vdW-DF2 run on WTi (space group No. 146), W-site Ta (TaW) (12-fold site), 1 out of 16 (remark: doubtful: it includes the strain energy of another functional's geometry) finished: substitution energy = 0.1 eV
r2SCAN meta-GGA run on ZnPt5Ti4 (space group No. 123) finished: E_form = -0.9 eV per atom
DFT (PBEsol) run on La2CuAl3 (space group P63/mmc) finished: DOS near EF (about ±0.4 eV) = 0.548 states/eV per atom
LAK run on SnPb4Se4Te (space group No. 8), (010)-oriented surface, 8.7-Å-thick slab finished: computed Eg = 1.2 eV; vs lab value: bulk SnPb4Se4Te (alloy, Fm-3m): band gap = 0.14 eV (300 K, handbook value)